Rb3Er2SbS6 (C2/m) by DFT-r2SCAN -> volume per atom 27.0 Å³/atom
GdBiO₃ (P2₁/m, #11) by DFT-r2SCAN -> calculated energy gap 2.61 eV; vs experimental value: GdBiO3 (fluorite-type cubic, Fm-3m): band gap 2.25 eV (powder, UV-Vis diffuse reflectance)
genthelvite (Zn₄Be₃Si₃O₁₂S) by DFT-r2SCAN -> volume per atom 11.6 Å³/atom
Nd₂GeO₄ (C2/m, #12) by DFT-r2SCAN -> volume per atom 16.4 Å³/atom
marcasite-type RuSb₂ (101) surface (Pnnm, #58) by DFT-r2SCAN (remark: on (101), next to Ru) -> DFT-r2SCAN energy of side-by-side H₂ dissociation products -0.69 eV
TlLaMo2O8 (I-4) by DFT-HSE06 -> volume per atom 15.5 Å³/atom
Sr₁₆CuCr₇W₈O₄₈ (P1̄, #2) by r2SCAN+U -> maximum local magnetic moment 2.40 Bohr magnetons, net magnetization 0.11 T, energy gain of the FM state over the most stable alternative spin configuration -98 meV per magnetic atom
LiTi2TaN4 (Pmma) by DFT-r2SCAN -> net spin moment 0.00 μB/atom
Mg₂Pt₂Ru₃IrO₁₆ (Imm2, #44) by DFT-r2SCAN -> D_calc 7.75 g/cm³, energy above the convex hull of competing phases 15 meV atom⁻¹, energy of cohesion 4.85 eV/atom
Al2VO4 (P4122), (110) surface by r2SCAN+U -> ionization potential 3.84 eV
ZnGeO₃ ilmenite by DFT-r2SCAN -> electronic part of the relative permittivity at the r²SCAN level 4.01
InS (P6₃/mmc, #194) by a learned potential, on slabs that it relaxed and DFT didn't -> Wulff-averaged surface energy from slabs optimized by a machine learning interatomic potential without DFT relaxation 0.31 J m⁻², Wulff area fraction of the main facet family from slabs relaxed with a machine-learning potential but not with DFT 71 %, flatness of the Wulff polyhedron based on surface slabs relaxed only with a machine-learned force field 4.47, elongation of the Wulff polyhedron based on surface slabs relaxed by a machine-learned force field instead of DFT 1, equilibrium morphology sphericity (slabs optimised by ML potential, not by DFT) 0.64
TlTa6S4 (Pmc21) by DFT-r2SCAN -> D_calc 10.11 g/cm³, total DOS at the Fermi energy 0.36 per eV per atom
Hg₂CdSeS₂ (Imm2, #44) by DFT-HSE06 -> net spin moment 0.00 μB/atom
AlMo₃Si₂(NH)₂(OH)N₆ (Cm, #8) by r2SCAN+D4 -> heat of formation -1.05 eV/atom
Li₁₇Zr₉N₁₈ (P3m1, #156) by DFT-r2SCAN -> volume per atom 10.3 Å³/atom
ZnSiN₂ (110) surface (I4̄2d, #122) by r2SCAN+rVV10 -> ionization potential 6.12 eV
TlBa₂F₇ (P2₁2₁2₁, #19) by DFT-r2SCAN -> net spin moment 0.00 μB/atom
ScMoGaGe₃ (C2, #5) by DFT-r2SCAN -> bulk modulus 126 GPa
Rb8Hg4InSn2VTe16 (P-42m) by r2SCAN+rVV10 -> D_calc 5.76 g/cm³, energy above the convex hull of competing phases 37 meV atom⁻¹, energy of cohesion 2.71 eV/atom
CsHgCl₃ (P3₂, #145) by DD-RSH-CAM with spin-orbit coupling -> calculated energy by which the lowest direct gap exceeds the band gap with the DD-RSH-CAM functional 0.29 eV
CdB2O4 (Pccn) by DFT-HSE06 -> calculated min. direct gap 5.41 eV, D_calc 4.53 g/cm³, energy above the convex hull of competing phases 10 meV atom⁻¹
BaTa2S4 (Pbcm) by r2SCAN+rVV10 (remark: with most of the surface rearranged) -> weighted surface energy γ̄ (Wulff shape) 1.01 J m⁻², relative area of the most exposed facet family in the Wulff construction 26 %, flatness of the Wulff polyhedron 1.12, elongation ratio of the Wulff shape 1.03, Wulff crystal sphericity 0.95, E_form (5 nm NP) -1.462 eV/atom
HfGeO₄ (I4₁/amd, #141) by r2SCAN, of the electrons alone, at long wavelengths -> index of refraction (n) 1.999, birefringence δ 0.104